First-principles data

alpha-zirconium tungstate | r2SCANh | isotropic shear modulus 33.5 GPa | isotropic Young's modulus 90.5 GPa | isotropic Poisson's ratio 0.352 | elastic constant C11 159 GPa | elastic constant C12 73.6 GPa | elastic constant C13 73.6 GPa [experimental value: C11 161.8 GPa (0 K, resonant ultrasound), C12 75.5 GPa (0 K, resonant ultrasound)]
zircon-type lutetium orthophosphate (I4₁/amd) | optB88-vdW | isotropic shear modulus 71.8 GPa | isotropic Young's modulus 187 GPa | isotropic Poisson's ratio 0.300 | elastic constant C11 294 GPa | elastic constant C12 31.9 GPa | elastic constant C13 102 GPa [experimental value: shear modulus 73.3 GPa (Hill average of elastic constants measured by Brillouin scattering), Young's modulus 192.1 GPa (Hill average of elastic constants measured by Brillouin scattering), Poisson's ratio 0.31 (Hill average of elastic constants measured by Brillouin scattering), C11 320 GPa (Brillouin scattering), C12 36 GPa (Brillouin scattering), C13 115 GPa (Brillouin scattering)]